| Compound | Space group | Case | experiment | Functional | Remark | Result |
|---|---|---|---|---|---|---|
| silver phosphide (Ag7P) | Fm-3m, No. 225 | - | - | GGA-PBEsol | without LO-TO splitting | highest optical phonon frequency at Γ 186 cm^-1 |
| intermetallic NiPdSn | I4/mmm, No. 139 | - | - | MACE-MPA-0 (machine-learned potential) | - | softest optical mode frequency at q = 0 (negative if unstable) 67.36 cm^-1 |
| MgGeSe2 | P63mc, No. 186 | - | - | DFT-LDA | - | average electron effective mass 0.32 m_0 |
| SrRh2B2N | I4/mmm, No. 139 | at 5 GPa | - | r²SCAN | without LO-TO splitting | highest optical phonon frequency at Γ 1204 cm^-1 |
| ScTiNi2 | P4/mmm | - | - | r2SCAN+rVV10 | - | enthalpy of formation -0.4 eV atom⁻¹ |
| Ba4Sb2O | I4mm, No. 107 | - | Ba4Sb2O (I4/mmm): volume 33.55 Å³/atom (diffraction) | PET-OMAD-S (machine-learned potential) | - | atomic volume 36 Å3/atom |
| LiO | C2/m | -1.2% uniaxial strain along [010] | - | GGA-PBEsol | - | softest optical mode frequency at q = 0 (negative if unstable) 217.2 cm^-1 |
| barium magnesium copper phosphide (BaMgCu2P2) | P-3m1, No. 164 | -0.5% biaxial strain in the (11-20) plane | - | HSE | - | atomic volume 19 Å3/atom |
| NiCu3Al2 | P-3m1 | - | - | GGA-PBEsol | - | elastic modulus C33 282.8 GPa; elastic modulus C44 53.39 GPa; isotropic Poisson ratio (VRH) 0.327; longitudinal wave velocity of the polycrystalline aggregate 5.642 km/s; transverse sound velocity vt of the polycrystalline aggregate 2.863 km/s; elastic Debye temperature θD 413.2 K |
| rubidium mercury fluoride (Rb2HgF6) | Fm-3m, No. 225 | - | - | MS-PBEl | - | atomic volume 21 Å3/atom |
| Sr3AlPO3 | P63/mmc, No. 194 | - | - | r2SCAN+D4 | doubtful | hole conductivity effective mass (directional harmonic mean) 1.094 m_0 |
| intermetallic WRuCoPt | Pmmm, No. 47 | - | - | r²SCAN | - | enthalpy of formation -0.1 eV atom⁻¹ |